Calculated properties

| Formula | Symmetry | measured | Method | Result |
|---|---|---|---|---|
| CrGaO6Ta | P42nm | - | r2SCAN | theoretical minimum direct band gap 0.27 eV; theoretical fundamental gap including spin–orbit effects 0.22 eV |
| Nb2VO6 | P42/mnm | - | r2SCAN+U | theoretical minimum direct band gap 0.35 eV |
| Cl3I2Ta | P-1 | - | r2SCAN+rVV10 | theoretical minimum direct band gap 1.91 eV; theoretical fundamental gap including spin–orbit effects 1.62 eV |
| barium yttrium oxide (BaY2O4) | Pnma | - | r2SCAN | theoretical minimum direct band gap 3.86 eV |
| AgF7Ru | P21/c | - | r2SCAN+rVV10 | theoretical minimum direct band gap 0.84 eV |
| La2O5Zn2 | Pnma | - | r2SCAN | theoretical minimum direct band gap 2.27 eV |
| 2H-TaSe2 | P63/mmc | band gap = 0 eV (a metal, no gap) | r2SCAN+rVV10 | theoretical minimum direct band gap 0.27 eV; theoretical fundamental gap including spin–orbit effects 0.08 eV |